Simulation summary

VCo2Pt [P4/mmm, No. 123] was studied in r²SCAN-L (remark: doubtful), where its ΔH_f equals -0.26 eV per atom.

Within MACE-MPA-0 (machine-learned potential), MnNi2Ga [P4/mmm, No. 123] is found to have a ΔH_f of -0.28 eV per atom. As measured, MnNi2Ga (Fm-3m) has a formation enthalpy of -119.2 kJ/mol (298 K, direct reaction calorimetry).

Rh4Ni3 [Cm] was studied in optB88-vdW (remark: doubtful: it includes the strain energy of another functional's geometry), where its ΔH_f equals 0.07 eV per atom.

Within MACE-MPA-0 (machine-learned potential), Hf9Ni11 [I4/m, No. 87] is found to have a ΔH_f of -0.45 eV per atom.

Within r²SCAN, Hf2ZrGeO8 [I-42m, No. 121] is found to have a ΔH_f of -3.38 eV per atom.

Within GGA-PBEsol, Fe2Ir5Ni2Si [P4/mmm, No. 123] (remark: doubtful) is found to have a ΔH_f of -0.06 eV per atom.

VCu [P4/mmm, No. 123] was studied in HSE (remark: doubtful: it includes the strain energy of another functional's geometry), where its ΔH_f equals 0.20 eV per atom.

Within SevenNet-0 (machine-learned potential), C2H6Te6 [P21/c] (remark: doubtful: it includes the strain energy of another functional's geometry) is found to have a ΔH_f of 0.42 eV per atom.

SnGe4S3Te2 [I4mm, No. 107] was studied in r²SCAN, where its ΔH_f equals -0.11 eV per atom.

Ta2Mn4GeSi [P4/mmm] was studied in GGA-PBEsol, where its ΔH_f equals -0.30 eV per atom.

CaMgAl2O5 [Cm, No. 8] was studied in r²SCAN (remark: doubtful: it includes the strain energy of another functional's geometry), where its ΔH_f equals -3.20 eV per atom.

Ba2PtCu [R3m] was studied in r²SCAN, where its ΔH_f equals -0.49 eV per atom.

Within GGA-PBEsol, Ba2CaMgCd2P2As2 [Cm, No. 8] is found to have a ΔH_f of -0.86 eV per atom.

TaTiRu3Co3 [P-4m2, No. 115] was studied in r²SCAN+rVV10 (remark: doubtful: it includes the strain energy of another functional's geometry), where its ΔH_f equals -0.13 eV per atom.

Ca4NiPd3Zn2 [C2] was studied in AM05 (remark: doubtful: it includes the strain energy of another functional's geometry), where its ΔH_f equals -0.50 eV per atom.

Within r²SCAN, TaCoS5 [Cmcm] (remark: doubtful: it includes the strain energy of another functional's geometry) is found to have a ΔH_f of -0.63 eV per atom.

K3NaAu2As2 [Pm, No. 6] was studied in GGA-PBEsol, where its ΔH_f equals -0.46 eV per atom.

Within BEEF-vdW, BaSrCr4O8 [P-31m, No. 162] (remark: doubtful: it includes the strain energy of another functional's geometry) is found to have a ΔH_f of -2.13 eV per atom.

Within OFR2, MnNi3Al2 [P4/mmm, No. 123] (remark: doubtful: it includes the strain energy of another functional's geometry) is found to have a ΔH_f of -0.48 eV per atom.

Zr3Co2Cu3 [P-62m, No. 189] was studied in MS1 (remark: doubtful: it includes the strain energy of another functional's geometry), where its ΔH_f equals -0.22 eV per atom.

PtPdCuGa [P4mm, No. 99] was studied in PET-OMAD-S (machine-learned potential), where its ΔH_f equals -0.44 eV per atom.

Within GAM, Au5Li4 [I4/mmm, No. 139] is found to have a ΔH_f of -0.20 eV per atom.

Within PET-MAD-S 1.6 (machine-learned potential), Ti3Nb2V2N7 [R3m, No. 160] is found to have a ΔH_f of -1.52 eV per atom.

MgSc3Pt2 [P4/mmm, No. 123] was studied in PET-OMat-S (machine-learned potential), where its ΔH_f equals -0.86 eV per atom.

Within r²SCAN, BaSrHgGe [F-43m] is found to have a ΔH_f of -0.64 eV per atom.

Within SevenNet-l3i5 (machine-learned potential), TaTe2 [P6_3/mmc, No. 194] (remark: doubtful: it includes the strain energy of another functional's geometry) is found to have a ΔH_f of -0.35 eV per atom.

Within GGA-PBEsol, Pd2CuSn [P4/mmm, No. 123] is found to have a ΔH_f of -0.40 eV per atom.

HfFe2Ge [Fm-3m, No. 225] was studied in SevenNet-0 (machine-learned potential), where its ΔH_f equals -0.40 eV per atom.

Within GGA-PBEsol, BaHfN2 [P4/nmm, No. 129] is found to have a ΔH_f of -1.51 eV per atom.

Within MACE-MPA-0 (machine-learned potential), NaAgGa2Se4 [I-42m] is found to have a ΔH_f of -0.63 eV per atom.

Within DFT-LDA, Cr2Ga2Se5 [P-3m1] is found to have a ΔH_f of -0.34 eV per atom.

Within AM05, La2Pd2Cd [P4/mbm, No. 127] (remark: doubtful: it includes the strain energy of another functional's geometry) is found to have a ΔH_f of -0.70 eV per atom.